Simulation summary

compound; space group; case; theory; remark; result; observed
AgAlCuTi; No. 216; on the lattice of ScAgCuAl; r2SCAN; -; "density of states within about 0.2 eV of the Fermi level 0.491 states/eV per atom; mean Fermi velocity 4.460 10⁵ m/s; shear modulus (Hill average) 30.41 GPa; Young's modulus (Hill average) 82.24 GPa; elastic constant C11 106.0 GPa; elastic constant C12 86.26 GPa"; -
BaPd5; No. 216; -; PBEsol; -; formation energy -0.15 eV per atom; -
Sb2SeTe2; No. 71; -; HSE06; doubtful: it includes the strain energy of another functional's geometry; formation energy -0.09 eV per atom; -
Au6Sn5; C2/m; -; HSEsol; -; calculated band gap 0.00 eV; -
Sn4GeSi7; P3m1; -; PET-OMat-S (machine-learned potential); without LO-TO splitting; highest zone-center phonon 450 cm⁻¹; -
HfSe4W; No. 10; -; r2SCAN+rVV10; -; volume 22.5 Å³ per atom; -
Bi6O8S; No. 148; at 5 GPa; HSE06; -; calculated band gap 2.61 eV; -
Cl4Cs2I2Ta; No. 139; -; HISS+SOC; -; calculated band gap 0.00 eV; -
triiron aluminide; No. 139; spins ferromagnetic; r2SCAN; doubtful: it includes the strain energy of another functional's geometry; formation energy -0.11 eV per atom; Fe3Al (Fm-3m): formation enthalpy = -78 kJ/mol (assessed experimental data)
N5RuZr5; No. 12; -; MS-B86bl; doubtful: it includes the strain energy of another functional's geometry; formation energy -1.07 eV per atom; -
CMoNTi; No. 160; at 3 GPa; r2SCAN; -; "density of states within about 0.2 eV of the Fermi level 0.363 states/eV per atom; mean Fermi velocity 5.577 10⁵ m/s"; -
Au4Se5Te; No. 87; -; r2SCAN; -; formation energy 0.06 eV per atom; -
MoTlCl6; Fm-3m; -; PBEsol+DMFT; -; "largest lasting moment of a d shell in the paramagnet 0.921 μB; largest instantaneous moment of a d shell 1.780 μB"; -
Ge3S8Sr2; No. 12; -; GW (G₀W₀@HSE06); -; calculated smallest direct gap 2.040 eV; -
Co3Fe3Ni4; No. 156; -; PBEsol+DMFT; -; "largest lasting moment of a d shell in the paramagnet 1.542 μB; largest instantaneous moment of a d shell 2.270 μB; mass enhancement of the quasiparticles 2.451"; -
monoclinic benzene (C6H6); P21/c; -3% biaxial strain in the (001) plane; DD-PBE0; -; calculated smallest direct gap 7.115 eV; -